Computed values

- Sn₃Te₂Cl₂ [#12]: r2SCAN+rVV10 calculated minimum direct band gap 0.84 eV, calculated energy gap including spin-orbit interaction 0.09 eV
- double perovskite La₂CoIrO₆: DFT-HSE06 calculated minimum direct band gap 1.45 eV [experiment: band gap 0.26 eV (thermal activation of resistivity)]
- CdMnCr₄Se₈ [#216]: DFT-HSE06 calculated minimum direct band gap 1.76 eV
- C14H32I4P2Se2 [P-1]: DFT-HSE06 calculated minimum direct band gap 2.70 eV, calculated energy gap including spin-orbit interaction 2.60 eV, calculated smallest same-k valence-to-conduction gap with SOC 2.60 eV